[PBE0@PBE] SnSiC2 [P6_3mc], (11-20) facet, 6.7-Å-thick slab: calculated smallest direct gap = 2.081 eV
[rev-vdW-DF2] diboron trioxide [R-3c], 2D sheet, 2 layers thick: cleavage energy = 0.28 J/m²
[DFT (PBE)] PtLi [P-6m2], (11-20) facet, 8.3-Å-thick slab: calculated band gap = 0.00 eV
[DFT (PBE)] NiCoSi4 [R-3m], (11-20) facet, 3.8-Å-thick slab: density of states within about 0.2 eV of the Fermi level = 0.507 states/eV per atom
[DFT (PBE)] Ag5Al [P2/m]: volume = 17.4 Å³ per atom
[DFT (PBE)] Al2Ga4N5P [P3m1], v_N (q = 0) (site 5 of 5), periodic cell with 36 atoms: mean outward shift of the defect site's first shell of neighbours = -0.019 Å, largest shift of a host atom = 0.298 Å
[DFT (PBEsol)] Al4TaTi [Amm2], (010) facet, 3.9-Å-thick slab (remark: doubtful: it includes the strain energy of another functional's geometry): surface energy = 2.01 J/m²
[DFT (PBE)] Mo3W [R-3m], (0001) facet, 4.5-Å-thick slab (remark: doubtful): density of states within about 0.2 eV of the Fermi level = 0.681 states/eV per atom
[DFT-LDA] BiSb3S3Te3 [Cm], sheet, 1 layer (remark: doubtful): hole mass (harmonic mean over directions) = 0.502 m_e
[MACE-MPA-0 (machine-learned potential)] SnGe2Si9 [P31m]: shear modulus (Hill average) = 46.38 GPa, Young's modulus (Hill average) = 117.1 GPa, highest zone-centre vibration of the computed cell = 401.4 cm⁻¹, energy of mixing from SnSi3 and GeSi3 in the P3m1 structure = -7.775 meV/atom, Poisson's ratio (Hill average) = 0.262, Vickers hardness (empirical estimate) = 7.003 GPa
[PW91] hcp cobalt metal [P6_3/mmc] (remark: doubtful): mean Fermi velocity = 3.360 10⁵ m/s
[DFT (PBE)] Al2NP [P3m1]: lowest optical phonon at the zone centre (negative if imaginary) = 145.7 cm⁻¹
[PBEsol0] SnGeSi2O8 [Cmm2]: calculated widest gap near the Fermi level = 5.186 eV, calculated gap between filled and empty levels = 5.186 eV
[r2SCAN meta-GGA] millerite (nickel sulphide), Ni_i (q = 0), periodic cell with 30 atoms: density of states within about 0.4 eV of the Fermi level = 0.485 states/eV per atom
[DFT (PBE)] Bi3Cs12Sb [Pm-3m]: energy of formation = -0.33 eV per atom
[r2SCAN meta-GGA] L12 Ga3Lu: lattice constant a = 4.170 Å, density = 8.796 g/cm³, mean distance to the nearest neighbour = 2.949 Å, shortest distance between two atoms = 2.949 Å [experimental value: a = 4.19 Å (cubic AuCu3-type, powder X-ray diffraction)]
[DFT-LDA] WTa2S6 [Cm], 2D sheet, 2 layers thick: density of states within about 0.2 eV of the Fermi level = 0.546 states/eV per atom
[DFT (PBEsol)] Fe2GeSi [Pmn2_1], (010) facet, 5.5-Å-thick slab: density of states within about 0.2 eV of the Fermi level = 0.763 states/eV per atom, spin polarisation near the Fermi level = -37.93 %, largest spin moment on one atom = 2.051 μB
[DFT-LDA] FeIBr, sheet: net moment = 1.33 μB per atom
[SevenNet-l3i5+D3(BJ) (machine-learned potential)] CaHF [F-43m], Y substituting for Ca, 1 in 8: substitution energy = 0.05 eV
[DFT (PBE)] rock-salt ZnO [Fm-3m], neutral Zn vacancy, 32-atom cell: net spin moment of the cell = 1.975 μB, largest spin moment on one atom = 0.116 μB
[BLYP] β-TaNO [P21/c], (001) surface, 10.1 Å film (remark: doubtful: it includes the strain energy of another functional's geometry): surface energy = 1.10 J/m²
[r2SCAN meta-GGA] Pt8Ge3Si5 [Cm], Ge_Si (q = 0) (next to 1 Ge, 6 Pt and 1 Si), 32-atom supercell, referenced to the pure elements: defect formation energy = 0.39 eV
[DFT (PBE)] Sc2O3 [C2/m], (100) surface, 11.3 Å film (remark: doubtful: it includes the strain energy of another functional's geometry): surface energy = 0.98 J/m²
[SevenNet-l3i5+D3(BJ) (machine-learned potential)] Rb2KB2Ta3O12 [Amm2]: bulk modulus = 157 GPa
[SevenNet-l3i5 (machine-learned potential)] NiCu3 [Pm-3m]: volume = 11.6 Å³ per atom
[r2SCAN meta-GGA] Ge2BiSbTe5 [Cm]: calculated band gap = 0.00 eV
[DFT (PBEsol)] AlInN2 [Cm], v_Al (q = 0) (site 2 of 3), periodic cell with 36 atoms: mean outward shift of the defect site's first shell of neighbours = 0.254 Å, largest shift of a host atom = 0.321 Å
[MS2] Cu6Ni [C2/m], (100) facet, 4.2-Å-thick slab (remark: doubtful: it includes the strain energy of another functional's geometry): surface energy = 1.93 J/m²
[DFT (PBE)] TaNbP2 [Imm2], (010) surface, 5.0 Å film: surface energy = 2.71 J/m²
[CHGNet 0.3.0 (machine-learned potential)] Cd3SSe2 [Imm2], (010) facet, 12.7-Å-thick slab: surface energy = 0.15 J/m²
[DFT (PBEsol)] Pb3SnCs4I12 [Im-3m]: density = 4.783 g/cm³, mean distance to the nearest neighbour = 3.366 Å, lattice constant a = 12.47 Å, mean distance from Sn to its 6 nearest neighbours = 3.088 Å, mean distance from Pb to its 6 nearest neighbours = 3.128 Å